First-principles data

crystal & symmetry & case & theory & remark & result & expt. \\
\hline
Al$_5$Co$_4$Ta & No. 123 & +1% (001) biaxial strain & LDA & - & calculated bandgap 0.00 eV & - \\
Cr6RuPd & Pm-3 & - & RPA@r²SCAN & - & E$_f$ 0.13 eV/atom & - \\
PbSr$_4$Se$_5$ & No. 139 & - & SevenNet-l3i5 (machine-learned potential) & - & E$_f$ -1.76 eV/atom & - \\
Ag$_2$Cu$_2$Rh$_3$ & No. 38 & - & r²SCAN & - & mass per unit volume 10.90 g/cm3; mean NN distance 2.647 Å; cell parameter a 3.832 Å; b-axis lattice constant 3.832 Å; cell parameter along the c axis 27.05 Å & - \\
NiAs-type scandium monotelluride & - & (10-10)-plane biaxial strain: -1.5%, cell clamped out of plane & r²SCAN & doubtful & Fermi velocity averaged over the Fermi surface 3.056 10⁵ m/s & - \\
CaO$_6$I$_2$ & No. 15 & - & MACE-MPA-0 (machine-learned potential) & - & bulk modulus 21 GPa & - \\
ZnAlSbSe & R3m & - & PET-OMat-S (machine-learned potential) & - & second-order elastic constant C$_{44}$ 24.89 GPa; Voigt-Reuss-Hill Poisson ratio ν$_{VRH}$ 0.272; v$_L$ (polycrystal) 4.307 km/s; transverse elastic wave velocity in the polycrystal 2.411 km/s; Debye temperature from elastic constants 266.0 K & - \\
AlSc$_6$N$_7$ & No. 139 & at p = 6 GPa & HSE06 & - & calculated lowest direct band-gap energy E$_{dir}$ 0.940 eV & - \\
C$_6$H$_6$IAs & No. 11 & - & HSE06+D3 & - & calculated lowest direct band-gap energy E$_{dir}$ 3.503 eV & - \\
Cs$_3$H$_2$F & No. 63 & - & SOGGA11 & - & conduction-band effective mass 0.82 m0 & - \\
Mg$_2$CdHf & No. 123 & - & r²SCAN & - & frequency of the lowest Γ-point optical mode (negative values denote imaginary frequencies) 106.3 cm⁻¹ & - \\
VCr5 & Cmmm & - & PBEsol & without LO-TO splitting & highest optical phonon frequency at Γ 352 cm⁻¹ & - \\
CH$_3$N$_3$O$_2$S & No. 2 & +3% [001] uniaxial strain & r²SCAN+rVV10 & - & volume 11.0 Å³ per atom & unstrained CH3N3O2S (P-1): volume = 11.45 Å³/atom (120 K, diffraction) \\
Sc3Ni2Cd & P4/mmm & - & HSE06 & - & frequency of the lowest Γ-point optical mode (negative values denote imaginary frequencies) 79.22 cm⁻¹ & - \\
CO$_2$ (carbon dioxide) & No. 136 & at p = 1 GPa & GLLB-SC & - & calculated bandgap 11.07 eV & - \\
ZnHg$_3$Mg$_2$S$_6$ & No. 156 & - & r²SCAN & - & calculated bandgap 0.87 eV & - \\
Al$_2$SSe$_2$ & No. 109 & - & PBEsol & - & Debye temperature from elastic constants 227.5 K & - \\
Lu$_3$Sb$_2$Te & No. 194 & - & r²SCAN & - & D(E) averaged from about 0.4 eV below to about 0.4 eV above E$_F$ 0.306 states/eV per atom & - \\
Mn$_3$CrHf$_2$ & No. 166 & (10-10)-plane biaxial strain: +2.4%, cell clamped out of plane & PBEsol+DMFT & - & calculated bandgap 0.00 eV & - \\
Hf2ZrPd4Ge2Si2 & Immm & - & PBEsol+DMFT & - & calculated bandgap 0.00 eV & - \\
Pt$_2$NbW & No. 65 & lattice fixed to that of WMoPt$_2$ & PBEsol & - & transverse elastic wave velocity in the polycrystal 2.938 km/s; Debye temperature from elastic constants 395.8 K & - \\
Bi3SbSe3 & P21/m & - & HSE06 & - & cell parameter a 9.005 Å; b-axis lattice constant 4.232 Å; cell parameter along the c axis 12.27 Å; mass per unit volume 7.007 g/cm3; mean NN distance 2.805 Å; β angle of the conventional unit cell 91.93 ° & - \\
C$_{28}$H$_{12}$F$_4$N$_4$O$_2$S$_2$ & No. 2 & at p = 4 GPa & r²SCAN+D3(BJ) & without LO-TO splitting & highest optical phonon frequency at Γ 3239 cm⁻¹ & - \\
ordered Mg$_{0.2}$Hg$_{0.4}$Zn$_{0.4}$Te & No. 44 & - & SCAN & - & calculated lowest direct band-gap energy E$_{dir}$ 0.414 eV & - \\
Mg2Zn3Se5 & Imm2 & - & PBEsol & - & volume 23.8 Å³ per atom & - \\
TiNbRu4Co2 & Pmm2 & - & SevenNet-0 (machine-learned potential) & - & bulk modulus 225 GPa & - \\
Y3LuC3 & Cc & on the lattice of LuSc3C3 & HSE06 & - & conduction-band effective mass 0.09 m0 & - \\
GaNi$_8$ & No. 139 & - & AM05 & - & total magnetic moment per atom 0.33 Bohr magnetons per atom & - \\
L12 FePt3 & Pm-3m & at 2.5 GPa & MACE-MPA-0 (machine-learned potential) & not the ground state & volume 14.8 Å³ per atom & FePt3 (Pm-3m) at ambient pressure: volume = 14.42 Å³/atom (diffraction) \\
YSeH & P-6m2 & - & HSEsol & - & calculated bandgap 2.18 eV & - \\
Ga2Se3 & Pnma & - & PBE0-1/3 & - & photon energy at which the absorption coefficient reaches 10 μm⁻¹ 4.362 eV; R(589 nm) 17.79 %; optical constant n at 589 nm 2.459; Im(ñ) at 589 nm 0.000; optical constant n at 193 nm 3.076; Im(ñ) at 193 nm 1.347 & Ga2Se3 (F-43m): refractive index = 2.7 (Wemple-DiDomenico fit to the index from reflectance below the gap) \\
Cs2InBiI6 & Fm-3m & -1.5% biaxial strain in the (111) plane & PBEsol & - & ΔE vs. the undeformed cell 1.033 meV/atom; ⟨σ$_∥$⟩ (tension positive) -0.214 GPa & - \\